DFT results

rhombohedral PdCoOSe [R3m, #160], (11-20) surface, d_slab = 4.8 Å by LDA -> DOS within ~0.2 eV of E_F 1.152 states/eV per atom
tetragonal Ni2MnGa [I4/mmm, #139], (100) surface, d_slab = 7.5 Å by LDA -> total magnetic moment per atom 1.07 μ_B/atom
monoclinic HfZr2N3 [C2/m, #12], O atom occupying a N lattice site (site 1 of 2), doped with 16.7% oxygen by GGA-PBE -> DOS within ~0.4 eV of E_F 0.331 states/eV per atom
TaVO5 [P2/m] by GGA-PBEsol (remark: doubtful: it relaxed to a cell whose proportions differ from the given one's by over 8%) -> atomic volume 15.6 Å^3/atom; vs measured: TaVO5 (Pnma): volume 16.19 Å³/atom (diffraction)
tetragonal BaCdPF [P4/nmm, #129], (100) surface, d_slab = 8.7 Å by GGA-PBEsol (remark: doubtful: it includes the strain energy of another functional's geometry) -> surface energy 0.68 J m-2
CsKAs2F12 [P-1] by GGA-PBEsol -> calculated largest gap near E_F 5.406 eV, calculated energy of the lowest unoccupied state relative to the highest occupied state 5.406 eV
orthorhombic Al3PAs2 [Imm2, #44], neutral Al vacancy (next to 2 As and 2 P), 30-site supercell by GGA-PBE -> total magnetization of the cell 0.970 μB, maximum local spin moment 0.214 μB
rhombohedral YLuSc2O6 [R3, #146] by GGA-PBEsol -> calculated E_gap 4.30 eV